Calculated properties

D022 Pd<sub>3</sub>Nb (I4/mmm, No. 139), +1.2% (001) biaxial strain
functional: LDA
volume: 14.7 Å³ per atom
experiment: unstrained Pd3Nb (I4/mmm): volume 15.01 Å³/atom (diffraction)

TaPd4 (I4/m)
functional: GGA-PBEsol
volume: 14.9 Å³ per atom

PdSn3 (Cmce), +2% biaxial strain in the (100) plane
functional: PET-OMat-S (machine-learned potential)
volume: 24.2 Å³ per atom
experiment: unstrained PdSn3 (Cmce): volume 22.45 Å³/atom (diffraction)

HgCdMgS<sub>3</sub> (Imm2, No. 44)
functional: PET-OMat-S (machine-learned potential)
volume: 25.3 Å³ per atom

Ni<sub>4</sub>PdCo<sub>3</sub> (Pmm2, No. 25)
functional: r²SCAN
volume: 11.2 Å³ per atom

Pt<sub>2</sub>CoSc<sub>3</sub> (P4/mmm, No. 123), under 8 GPa pressure
functional: GGA-PBEsol
volume: 15.7 Å³ per atom

YNiSb (F-43m)
functional: r²SCAN
volume: 21.2 Å³ per atom
experiment: volume 20.96 Å³/atom (diffraction)

IrNa<sub>2</sub>Br<sub>5</sub> (P4/mmm, No. 123)
functional: r²SCAN
volume: 31.5 Å³ per atom